Simulation summary

Calculations on a neutral platinum-on-aluminum antisite (Pt_Al) in W2PtCuAl8 (P4/mmm) (cell size N_atoms = 24) with PBEsol yield a DOS within ~0.4 eV of E_F of 0.339 states/eV per atom.

With r2SCANh, we obtain for a neutral tin vacancy (V_Sn) in rutile SnO2 (cell size N_atoms = 24) (remark: doubtful) a calculated largest gap near E_F of 0.858 eV. In the lab, SnO2 (P42/mnm) shows a band gap of 3.5 eV (n-type electrode).

With r2SCAN+rVV10, we obtain for ZrCl4 (P2/c) (remark: doubtful: it includes the strain energy of another functional's geometry) a formation enthalpy of -2.15 eV per atom. Measurements on ZrCl4 (P2/c) find a formation enthalpy of -981 kJ/mol, or -2.03 eV/atom (298 K).

With PBEsol, we obtain for PtGe2 (Pnnm) a unit cell dimension a of 5.780 Å, a length of lattice vector b of 6.205 Å, a length of lattice vector c of 2.920 Å, a D_calc of 10.80 g/cc, a mean nearest-neighbor separation of 2.500 Å and a shortest interatomic distance of 2.500 Å. Experiment gives it a = 5.779, b = 6.197, c = 2.914 Å (diffraction, on the paper's own axes).

Calculations on Cs2Te3 (Cmc2_1) with revTPSS yield a reciprocal of the direction-averaged inverse hole effective mass of 1.135 m_0.

Calculations on TiMo2 (010) (Fmmm) (4.6 Å thick layer) with r2SCAN+rVV10 yield a work function of 4.61 eV.

Calculations on Sb2S2BrI (Pmn21) with PBE+D3(BJ) yield a cell volume per atom of 27.4 Å3/atom.

Calculations on Rb2BrI (110) (P4/mmm) (17.7 Å thick layer) with WC yield an ionisation energy of 5.76 eV.

With PBE+D3(BJ), we obtain for a sheet of alpha-SnO (P4/nmm) (1 layer) an electron affinity (EA) of 2.36 eV. In experiments on SnO (P4/nmm), the electron affinity is 3.8 eV (printed film about 4 nm thick, UPS).

Calculations on PbBi (110) (P4/mmm) (12.5 Å thick layer) with PBE yield a calculated band gap of 0.00 eV.

With PBE, we obtain for a copper substitutional on rhodium (Cu_Rh) in RhCoAl2 (P4/mmm) (sublattice concentration 1/8) a substitution energy E_sub of 1.87 eV.

With LDA, we obtain for an arsenic substitutional on tellurium (As_Te) (next to 1 Cd and 3 Hg) in Be2Cd2HgTe5 (Cm) (sublattice concentration 1/15) (remark: doubtful) a net spin magnetisation per cell of 0.452 Bohr magnetons and a maximum atom-resolved spin moment of 0.047 Bohr magnetons.